{"formula": "CNbTi", "sg": "Cmmm", "xc": "DFT (r2SCAN)", "volume [Å³ per atom]": 13.7}
{"formula": "NbI2Br2", "sg": "Cm", "xc": "r2SCAN+rVV10", "volume [Å³ per atom]": 33.0}
{"formula": "InIrO6Sr2 double perovskite", "xc": "DFT (r2SCAN)", "volume [Å³ per atom]": 13.1}
{"formula": "LaNO2Tc", "sg": "P2_12_12_1", "xc": "DFT (r2SCAN)", "volume [Å³ per atom]": 12.6}
{"formula": "KPdReO5", "sg": "Imma", "xc": "DFT (r2SCAN)", "volume [Å³ per atom]": 14.2}
{"formula": "tellurium chloride pentafluoride", "sg": "P-1", "xc": "r2SCAN+D4", "volume [Å³ per atom]": 17.5}
{"formula": "LiLuO2", "sg": "P3m1", "xc": "PBE0", "volume [Å³ per atom]": 12.5}
{"formula": "Co2H6LiTa", "sg": "Fm-3m", "xc": "DFT (r2SCAN)", "volume [Å³ per atom]": 6.7}
{"formula": "Na3Ag2Cu(CN)6", "sg": "C2/m", "xc": "DFT (r2SCAN)", "volume [Å³ per atom]": 16.8}
{"formula": "Br2HoO2Sc", "sg": "Pmma", "xc": "r2SCAN+rVV10", "volume [Å³ per atom]": 19.0}
{"formula": "Ag4S4Zr", "sg": "I-42m", "xc": "HSEsol", "volume [Å³ per atom]": 22.5}
{"formula": "AlFeY", "sg": "R-3m", "xc": "DFT (r2SCAN)", "volume [Å³ per atom]": 18.5}
{"formula": "CdK2O2", "sg": "I4/mmm", "lab value": "CdK2O2 (Pbcn): volume = 19.20 Å³/atom (diffraction)", "xc": "r2SCAN+rVV10", "volume [Å³ per atom]": 20.7}
{"formula": "Ba2GeSbZn", "sg": "Pbcm", "xc": "r2SCAN+rVV10", "volume [Å³ per atom]": 33.4}
{"formula": "BaNi3P", "sg": "I4mm", "xc": "r2SCAN+rVV10", "volume [Å³ per atom]": 16.0}
{"formula": "LiEuAlF6", "sg": "P21/c", "xc": "DFT (r2SCAN)", "volume [Å³ per atom]": 12.4}
{"formula": "B2CrTi", "sg": "Pmc2_1", "xc": "DFT (r2SCAN)", "volume [Å³ per atom]": 9.3}
{"formula": "Al2C4MgSi2", "sg": "P-3m1", "xc": "DFT (r2SCAN)", "volume [Å³ per atom]": 10.8}
{"formula": "BaLi2S2", "sg": "I4/mmm", "xc": "DFT (r2SCAN)", "volume [Å³ per atom]": 20.4}
{"formula": "CrGeO4", "sg": "I4_1md", "xc": "r2SCAN+rVV10", "volume [Å³ per atom]": 9.3}
{"formula": "CdF4Pb", "sg": "I4_1/amd", "xc": "DFT (r2SCAN)", "volume [Å³ per atom]": 15.0}
{"formula": "CoCs4O4", "sg": "P-42_1c", "xc": "DFT (PBE)", "volume [Å³ per atom]": 28.2}
{"formula": "La2O6ScYb", "sg": "P2_1/c", "xc": "DFT (r2SCAN)", "volume [Å³ per atom]": 14.0}
{"formula": "cesium telluride", "sg": "P4_2/mnm", "xc": "r2SCAN+rVV10", "volume [Å³ per atom]": 70.5}
{"formula": "HgSe2Sr", "sg": "R-3m", "xc": "DFT (r2SCAN)", "volume [Å³ per atom]": 38.6}
{"formula": "H7KMnTi", "sg": "C2/m", "xc": "DFT (PBE)", "volume [Å³ per atom]": 9.1}
{"formula": "RbCr(CO3)2", "sg": "R-3", "xc": "DFT (r2SCAN)", "volume [Å³ per atom]": 12.8}
{"formula": "Ge2O7Sr3", "sg": "I4/mmm", "case": "nonmagnetic calculation", "xc": "DFT (r2SCAN)", "volume [Å³ per atom]": 12.1}
{"formula": "beryllium ferrite", "sg": "Pnma", "xc": "DFT (r2SCAN)", "volume [Å³ per atom]": 9.3}
{"formula": "Nb2MoB2", "sg": "P4/mbm", "xc": "DFT (PBE)", "volume [Å³ per atom]": 12.3}
{"formula": "manganosite (manganese(II) oxide)", "lab value": "volume = 10.96 Å³/atom (diffraction)", "xc": "PBE0", "volume [Å³ per atom]": 10.9}
{"formula": "CILaN2", "sg": "P2_1/m", "xc": "r2SCAN+rVV10", "volume [Å³ per atom]": 23.3}